Calculated properties

Formula; Space group; System; Method; Remark; Result; expt.
orthorhombic ScAlO2Cl2; Pmm2; -; rVV10; -; wavenumber of the lowest-lying optical phonon at the Brillouin zone centre (negative if imaginary) 74.17 cm^-1; -
monoclinic MnC2N2SeS; Cm; -; rVV10; not the ground state; largest local magnetic moment (spin contribution) 4.003 Bohr magnetons; -
orthorhombic NbZrTi2N4; Pmm2; -; SevenNet-l3i5 (machine-learned potential); -; average volume per atom 10.5 Å³ per atom; -
tetragonal TiNbWAl; P4mm; -; LDA; -; "electronic density of states near the Fermi level (within about 0.2 eV) 0.538 states/eV per atom; mean Fermi velocity ⟨v_F⟩ 2.873 10⁵ m/s"; -
B19 TiPt; Pmma; -; HSE; -; average volume per atom 15.3 Å³ per atom; TiPt (Pm-3m): volume 16.26 Å³/atom (diffraction)
CrB-type ZrSi; -; +1% biaxial strain parallel to (010); GGA-PBEsol; without LO-TO splitting; highest optical phonon frequency at Γ 390 cm^-1; -
trigonal CV2; P-3m1; -; GFN1-xTB (tight binding); without LO-TO splitting; highest optical phonon frequency at Γ 424 cm^-1; -
rhombohedral ScInS2; R-3m; -1% biaxial strain parallel to (0001); HSE; -; theoretical E_gap 0.78 eV; -
tetragonal Sc5Co4Ni; P4/mmm; -; PBEsol+SOC; -; "electronic density of states near the Fermi level (within about 0.2 eV) 0.533 states/eV per atom; largest local magnetic moment (spin contribution) 0.557 Bohr magnetons; maximum on-site orbital magnetic moment (absolute value) 0.029 Bohr magnetons"; -
hexagonal YVN2; P6_3/mmc; -; GGA-PBEsol; -; wavenumber of the lowest-lying optical phonon at the Brillouin zone centre (negative if imaginary) 105.6 cm^-1; -
cubic LiZrRhPb; F-43m; -; BEEF-vdW; -; average electron effective mass 2.33 mₑ; -
alpha-Bi2Te3; -; -; LDA; -; theoretical E_gap 0.36 eV; band gap 0.15 eV (0 K)